Computed values

Crystal  Space group  Case  Functional  Remark  Result  observed
ordered PbSe0.25Te0.75  Cmmm  -  DFT-PBEsol  -  average volume per atom 32 A^3/atom  -
Ca4BiTe2Br (100)  I4/mmm  thickness t = 15.7 Å  GAM  doubtful: it includes the strain energy of another functional's geometry  surface energy 0.2 J m⁻²  -
Sc4C2SbP  P-6m2  neutral antimony on the phosphorus site (SbP), 32-atom supercell, elemental reference states  PET-OMat-S (machine-learned potential)  -  defect formation enthalpy ΔHf 1.3 eV  -
Sr2IrNi  R3m  rhodium dopant on an iridium site (RhIr), on 1 of 7 sublattice sites  vdW-DF-C09  -  density of states within about 0.4 eV of the Fermi energy 1.169 states/eV per atom  -
PoHgSe2  C2/m  2D sheet, 1L  revTPSS  -  electron band mass 0.32 m0  -
ZrTi2WC4  C2/m  -  DFT-HSE06  -  E_form -0.7 eV per atom  -
SnZnTe2  P6_3mc  2D sheet, 1L  r²SCAN+D3(BJ)  -  mean NN distance 2.707 Å; thickness between the outermost atoms 5.051 Å; lattice constant a 4.274 Å  -
Sr3YZn4  P4/mmm  neutral Zn vacancy (5-fold site), 32-atom cell  AM05  -  density of states within about 0.4 eV of the Fermi energy 0.710 states/eV per atom  -
Ge2SbSe3  P-1  neutral Ge vacancy (3-fold site), 36-atom cell, from the pure elements  rVV10  -  defect formation enthalpy ΔHf 1.3 eV  -
Ni6SnTeSe  I4mm  -  DFT-PBEsol  -  average volume per atom 14 A^3/atom  -
Y4Al4O11  Pm  -  DFT-HSE06  -  lattice constant a 5.166 Å; cell length b 7.326 Å; c 5.317 Å  -
ilmenite-type LiNbO3  R-3  Se substituting for Nb, 1 in 8  DFT-r2SCAN  -  total spin moment per cell 1 Bohr magnetons; largest on-site spin moment 0.149 Bohr magnetons  -
MgTaRuIr  F-43m  neutral tantalum on the ruthenium site (TaRu), calculated in a cell of 32 atoms  rVV10  doubtful: the moment doesn't fit the electron count, so bands are partly filled on this k-mesh  total spin moment per cell 1.47 Bohr magnetons; largest on-site spin moment 0.574 Bohr magnetons  -
LaNiO3 (11-20)  R-3c  thickness t = 10.8 Å  DFT-r2SCAN  -  calculated energy gap 0.0 eV  bulk LaNiO3 (R-3c): band gap = 0 eV (a metal, no gap)
NaNbO3 (phase Q)  -  neutral oxygen-site vacancy (VO) (site 2 of 4), calculated in a cell of 40 atoms  DD-r²SCANH  doubtful: a label or description may not fit the structure that was computed  calculated widest gap in the density of states around EF 3.476 eV  NaNbO3 (Pmc21): optical gap = 3.52 eV (at an unstated temperature, from a diffuse-reflectance Tauc plot, on a powder)
ordered Mg0.5Hg0.5S (010)  Pna2_1  thickness t = 8.1 Å  DFT-PBEsol  -  surface energy 0.4 J m⁻²  -
Ga2Al3N3P2  R3m  sulfur dopant on a phosphorus site (SP) (next to 1 Al and 3 Ga), on 1 of 8 sublattice sites  r²SCAN+SOC  -  energy of substitution -0.5 eV  -
Mg2TaN3 (010)  C2/m  thickness t = 13.9 Å  HISS+SOC  -  calculated smallest direct gap 1.642 eV  -
Cd5ZnS3Te3  Cm  neutral cadmium self-interstitial (Cd_i), calculated in a cell of 36 atoms  DFT-r2SCAN  -  max. displacement of host atoms 0.345 Å  -
Ta5CN4  P-6m2  tungsten dopant on a tantalum site (WTa) (site 3 of 3), doped with 5% tungsten  DFT-PBEsol  -  density of states within about 0.4 eV of the Fermi energy 0.227 states/eV per atom  -
VRu3 (0001)  P6_3/mmc  thickness t = 6.3 Å  DFT-r2SCAN  -  mean NN distance 2.538 Å; film thickness t from the outermost nuclear positions 4.127 Å; minimum nearest-neighbour distance 2.471 Å  -
ScRuGa  P-62m  neutral scandium-site vacancy (VSc), calculated in a cell of 27 atoms  rev-vdW-DF2  -  density of states within about 0.4 eV of the Fermi energy 0.586 states/eV per atom  -
β-MgMoO4  C2/m  Si substituting for O (site 2 of 5), 1 in 32  DFT-PBEsol  doubtful: two programs disagree under PBEsol  largest on-site spin moment 0.402 Bohr magnetons  -
ordered TaW0.2Mo0.8 (110)  P4/mmm  thickness t = 4.5 Å  DFT-r2SCAN  -  mean NN distance 2.653 Å; film thickness t from the outermost nuclear positions 2.148 Å; minimum nearest-neighbour distance 2.647 Å  -
Ca2HfO4  Pbam  (100) surface, 8.5 Å film  DFT (LDA)  -  VBM depth below vacuum 6.0 eV  -
Sc3Cu  Immm  -  DFT-PBEsol  -  E_form -0.1 eV per atom  -
Ti2AlC  R3m  (11-20) surface, 9.1 Å film  DFT (LDA)  -  WF 3.2 eV  -
Cr5S8  C2/m  neutral chromium-site vacancy (VCr) (site 3 of 3), 26-atom supercell, Cr-rich conditions  DFT-r2SCAN  not the ground state; doubtful: it includes the strain energy of another functional's geometry  defect formation enthalpy ΔHf 3.2 eV  -
Hf4C2SbAs  P-6m2  titanium dopant on a hafnium site (TiHf) (site 1 of 2), on 1 of 16 sublattice sites  rev-vdW-DF2  doubtful: it includes the strain energy of another functional's geometry  energy of substitution 0.3 eV  -
Ba2UMnS4O2  I4/mmm  -  SOGGA  -  E_form -2.0 eV per atom  -
Ba2MgAsSb  -  slab cut parallel to the (100) plane, around 10 Å in thickness, indices relative to the ordered structure's axes  vdW-DF3-opt2  -  VBM depth below vacuum 3.7 eV  -
Nb3IrPt2 (101)  P4/mmm  thickness t = 10.9 Å  DFT-r2SCAN  -  density of states within about 0.2 eV of the Fermi energy 0.860 states/eV per atom  -